Simulation summary

crystal; space group; system; lab value; theory; cell volume per atom [Å³ per atom]
LaTiGe3; #194; -; -; r²SCAN; 20
calcium hafnate (CaHfO3); #63; -; -; r²SCAN+rVV10; 12
MgBe2H6; #72; -; -; r²SCAN; 10
H3AsO4; #1; spin polarisation off; -; r²SCAN+rVV10; 9
Mn3Co3Zn; #148; -; -; r²SCAN; 12
CsVOF3; P4mm; -; CsVOF3 (Pbam): volume = 17.16 Å³/atom (150 K, diffraction); r²SCAN+rVV10; 16
NaMnRuBr6; P312; -; -; r²SCAN+U+rVV10; 27
barium rhodate (BaRhO3); #194; -; -; r²SCAN; 14
LiSr2Be2N3; #15; -; -; r²SCAN+rVV10; 13
NpNiB4; #139; -; -; r²SCAN; 10
Cu4I3Br; P-43m; -; -; HSE06+D3; 25
mercury(II) molybdate (HgMoO4); #15; -; volume = 13.58 Å³/atom (diffraction); PBE; 15